Computed values

DFT (r2SCAN) gives tetragonal Li₂AgZrF₈ in I4̄ a mean atomic volume of 11 Å^3/atom.
DFT (r2SCAN) gives tetragonal HfZrNi₂Pd₂In₂ in P4̄m2 a mean atomic volume of 17 Å^3/atom.
DFT (r2SCAN) predicts that tetragonal MoRh₆Ga in P4/mmm has a mean atomic volume of 14 Å^3/atom.
DFT (r2SCAN) gives HfZrPd2Sn2 in Pm a mean atomic volume of 21 Å^3/atom.
r²SCAN+rVV10 predicts that rhombohedral Ra₂NCl in R3̄m has a mean atomic volume of 30 Å^3/atom.
DFT (r2SCAN) gives Mg2(PO4)(OH)·3H2O in P21/c a mean atomic volume of 9 Å^3/atom. As measured, Mg2(PO4)(OH)·3H2O (P21/c) has a volume of 8.60 Å³/atom (293 K, diffraction).
r²SCAN+rVV10 predicts that monoclinic C₇H₁₉Cl₂IrOP₂ in Pc has a mean atomic volume of 11 Å^3/atom.
r²SCAN+rVV10 predicts that La4Bi2SbTe in P2/m has a mean atomic volume of 35 Å^3/atom.